First-principles data

According to PET-MAD-S 1.6 (machine-learned potential), MgScAu2 (P63/mmc) has an average volume per atom of 19 Å^3/atom.
At the PET-OMat-S (machine-learned potential) level, Ga2InAs3 (gallium indium arsenide) (P3m1, no. 156) shows an average volume per atom of 26 Å^3/atom.
At the MACE-MPA-0+D3(BJ) (machine-learned potential) level, ScGa2AlO6 (scandium gallium aluminum oxide) (C2/m, no. 12) shows an average volume per atom of 10 Å^3/atom.
According to PET-OMAD-S (machine-learned potential), AgAlGeS4 (I-4, no. 82) has an average volume per atom of 22 Å^3/atom.
According to PET-OMat-S+D3(BJ) (machine-learned potential), KNbO3 (Amm2) (+1.6% biaxial strain in the (010) plane) has an average volume per atom of 14 Å^3/atom. In the lab, unstrained KNbO3 (Amm2) shows a volume of 12.94 Å³/atom (diffraction).
According to PET-OMAD-S (machine-learned potential), NbMo (Cmm2) has an average volume per atom of 16 Å^3/atom.
At the GFN1-xTB (tight binding) level, InAl3P4 (P3m1) shows an average volume per atom of 23 Å^3/atom.
According to r²SCAN, CuAu-ordered In0.5Ga0.5P (P-4m2, no. 115) (+0.5% uniaxial strain parallel to [001]) has an average volume per atom of 23 Å^3/atom.
According to r²SCAN, thortveitite-type scandium pyrosilicate (+0.5% uniaxial strain parallel to [001]) has an average volume per atom of 12 Å^3/atom. When unstrained Sc2Si2O7 (C2/m) is measured, the volume is 11.47 Å³/atom (diffraction).
At the SevenNet-0 (machine-learned potential) level, PbMoF6 (lead molybdenum fluoride) (R-3, no. 148) shows an average volume per atom of 19 Å^3/atom.
According to rVV10, Ti3Sn2S5Se5 (P3m1, no. 156) (under an applied pressure of 8 GPa) has an average volume per atom of 20 Å^3/atom.
According to r²SCAN, ordered Sr0.5Ca0.5BiF5 (C2, no. 5) has an average volume per atom of 14 Å^3/atom.
According to HSE12+SOC, Ba2PdPtH8 (barium palladium platinum hydride) (C2/m, no. 12) has an average volume per atom of 14 Å^3/atom.
According to GGA-PBEsol, cubic spinel cadmium indium oxide ((110) in-plane biaxial strain of -2%) has an average volume per atom of 14 Å^3/atom. Experimentally, unstrained CdIn2O4 (Fd-3m) has a volume of 13.75 Å³/atom (diffraction).
According to r²SCAN, ω-Fe (P6/mmm) has an average volume per atom of 12 Å^3/atom. In experiments on Fe (Im-3m), the volume is 11.84 Å³/atom (diffraction).
At the PET-OMAD-S (machine-learned potential) level, ordered BeCdSe0.5Te1.5 (Fmm2, no. 42) shows an average volume per atom of 26 Å^3/atom.